Simulation summary

Calculations on praseodymium hexaboride (Pm3̄m, cubic) with MS2 yield an energy of formation of -0.49 eV per atom.

With rVV10, we obtain for orthorhombic lanthanum gallate an energy of formation of -2.85 eV per atom.

With r2SCAN, corrected for spin-orbit coupling, we obtain for B1 rubidium iodide an energy of formation of -1.71 eV per atom. In the lab, it shows a formation enthalpy of -330 kJ/mol (298 K, thermochemical table).

Calculations on stephanite (Ag₅SbS₄) with BEEF-vdW yield an energy of formation of -0.12 eV per atom.

Calculations on dolomite CaMg(CO3)2 (R-3) with vdW-DF3-opt2 yield an energy of formation of -2.32 eV per atom. In experiments on CaMg(CO3)2 (R-3), the formation enthalpy is -557.29 kcal/mol (298 K).

Calculations on fluorite-type strontium chloride (Fm3̄m, cubic) with PET-OMat (a learned potential that was trained on PBE), at its own relaxed structure and not DFT's yield an energy of formation of -2.48 eV per atom. Measurements on SrCl2 (Fm-3m) find a formation enthalpy of -828.9 kJ/mol (cubic, 298 K).

With vdW-DF-cx, we obtain for lacunar spinel GaV₄Se₈ (F4̄3m, cubic) an energy of formation of -0.75 eV per atom.

Calculations on m-gallium telluride with AM05 (remark: it relaxed far from the starting structure) yield an energy of formation of -0.34 eV per atom. Measurements on it find a formation enthalpy of -78.8 kJ/mol (298 K, calorimetry).

Calculations on chalcopyrite ZnSnP2 (I-42d) with HSE06 yield an energy of formation of -0.26 eV per atom. Measurements on it find a formation enthalpy of -86.6 kJ/mol, or -0.224 eV/atom.

Calculations on LiNbO3-type lithium tantalate with r2SCAN+D3 yield an energy of formation of -2.97 eV per atom. As measured, it has a formation enthalpy of -1416 kJ/mol (rhombohedral, powder, 298 K, oxide melt solution calorimetry with thermochemical cycle).

With revPBE, we obtain for cubic BaSnO3 (Pm-3m) an energy of formation of -1.99 eV per atom.

With HSE06, we obtain for LuAg₂ (I4/mmm, tetragonal) an energy of formation of -0.31 eV per atom.

Calculations on Sb2O5 (C2/c) with r2SCAN+rVV10, corrected for spin-orbit coupling yield an energy of formation of -1.48 eV per atom. In the lab, it shows a formation enthalpy of -230.8 kcal/mol, or -1.43 eV/atom.

With HSE06, we obtain for SrBi₂O₆ (P3̄1m, trigonal) an energy of formation of -1.30 eV per atom.

With r²SCAN, we obtain for iridium trisilicide (P6₃mc, hexagonal) an energy of formation of 0.10 eV per atom.

Calculations on A15 Nb3Al (Pm-3n) with vdW-DF2 yield an energy of formation of -0.17 eV per atom. Experiment gives it a formation enthalpy of -77 kJ/mol (powder, 298 K, Knudsen effusion vapour pressure).

With HSE06, we obtain for gallium phosphide an energy of formation of -0.52 eV per atom. Experiment gives GaP (F-43m) a formation enthalpy of -101 kJ/mol, or -0.523 eV/atom.

Calculations on LuIr₂ (Fd3̄m, cubic) with MACE-MPA-0 (a learned potential that was trained on PBE), at its own relaxed structure and not DFT's yield an energy of formation of -0.84 eV per atom.

With revPBE+D3, we obtain for GaBr3 (P21/c) an energy of formation of -0.79 eV per atom. Experiment gives GaBr3 (phase not stated) a formation enthalpy of -92.4 kcal/mol (298 K).

Calculations on orthopyroxene manganese metagermanate with r2SCAN+U yield an energy of formation of -1.99 eV per atom.

Calculations on Heusler Co₂FeGe with vdW-DF-cx yield an energy of formation of -0.18 eV per atom. In experiments on it, the formation enthalpy is -46.39 kJ/mol (powder, 298 K, high-temperature direct synthesis calorimetry).

With RPBE, we obtain for MnP-type rhodium germanide an energy of formation of -0.52 eV per atom. When RhGe (Pnma) is measured, the formation enthalpy is -110 kJ/mol (by direct synthesis calorimetry).

With PBEsol, we obtain for Ni₂ZrSn (Fm3̄m, cubic) an energy of formation of -0.55 eV per atom.

With HSEsol, we obtain for rock-salt potassium fluoride an energy of formation of -2.81 eV per atom. When it is measured, the formation enthalpy is -134.5 kcal/mol (298 K).

Calculations on pyrochlore Y2Ti2O7 (Fd-3m) with LAK yield an energy of formation of -3.66 eV per atom. Experiment gives Y2Ti2O7 (Fd-3m) a formation enthalpy of -3874 kJ/mol, or -3.65 eV/atom (298 K).

Calculations on Pt₂B (P6₃/mmc, hexagonal) with vdW-DF-cx yield an energy of formation of -0.18 eV per atom.

Calculations on BiTaO4 (Pnna) with vdW-DF3-opt2 yield an energy of formation of -2.40 eV per atom.

Calculations on europium(III) tungstate (C2/c, monoclinic) with r2SCAN+D4 yield an energy of formation of -2.68 eV per atom.

Calculations on scheelite-type europium(II) tungstate with HSEsol yield an energy of formation of -2.71 eV per atom.

Calculations on Pd₂Al (Pnma, orthorhombic) with revPBE+D3 yield an energy of formation of -0.85 eV per atom.

With LDA, we obtain for otavite (cadmium carbonate) an energy of formation of -1.61 eV per atom. When it is measured, the formation enthalpy is -751 kJ/mol (298 K).

Calculations on orthorhombic samarium chromite with SCAN yield an energy of formation of -3.24 eV per atom.